{"formula": "tetragonal SiPtO4", "sg": "#109", "xc": "HSE06", "atomic volume [Å³/atom]": 9.3}
{"formula": "tetragonal ordered Mg0.5Cd0.5GeAs2", "sg": "#82", "case": "uniaxial strain ∥ [100]: -1%", "xc": "HSE06", "atomic volume [Å³/atom]": 24.9}
{"formula": "orthorhombic KNaS", "sg": "#62", "xc": "PBEsol", "atomic volume [Å³/atom]": 33.4}
{"formula": "orthorhombic NiAl", "sg": "#59", "expt.": "NiAl (Pm-3m): volume = 11.96 Å³/atom (diffraction)", "xc": "LDA", "atomic volume [Å³/atom]": 11.7}
{"formula": "Mg3Nb2O8", "sg": "C2/m", "xc": "MACE-MPA-0 (machine-learned potential)", "atomic volume [Å³/atom]": 12.4}
{"formula": "tetragonal YSc2InN", "sg": "#123", "xc": "SevenNet-l3i5 (machine-learned potential)", "atomic volume [Å³/atom]": 19.8}
{"formula": "trigonal KPS2", "sg": "#164", "xc": "HSE06", "atomic volume [Å³/atom]": 21.1}
{"formula": "ZnSiPAs", "sg": "I212121", "xc": "r2SCAN", "atomic volume [Å³/atom]": 20.1}
{"formula": "monoclinic RbBe2F5", "sg": "#5", "expt.": "RbBe2F5 (P1): volume = 14.31 Å³/atom (diffraction)", "xc": "r2SCAN", "atomic volume [Å³/atom]": 14.0}
{"formula": "Au2ZnSiSe2S2", "sg": "C2", "xc": "HSE06", "remark": "doubtful: it relaxed to a cell whose proportions differ from the given one's by over 8%", "atomic volume [Å³/atom]": 23.4}
{"formula": "orthorhombic RbZnI3", "sg": "#36", "xc": "r2SCAN", "atomic volume [Å³/atom]": 44.5}
{"formula": "trigonal Ti2W", "sg": "#164", "xc": "r2SCAN", "atomic volume [Å³/atom]": 16.3}
{"formula": "WPtAg", "sg": "P4/nmm", "xc": "EAM (force field)", "atomic volume [Å³/atom]": 16.4}
{"formula": "tetragonal La2PtAu", "sg": "#123", "xc": "SCAN", "atomic volume [Å³/atom]": 25.1}
{"formula": "Ir2AuZn3", "sg": "P4/mmm", "xc": "HSE06", "atomic volume [Å³/atom]": 14.3}
{"formula": "rhombohedral ordered Ga0.25Al0.75N", "sg": "#160", "case": "at a pressure of 8 GPa", "xc": "r2SCAN", "atomic volume [Å³/atom]": 10.3}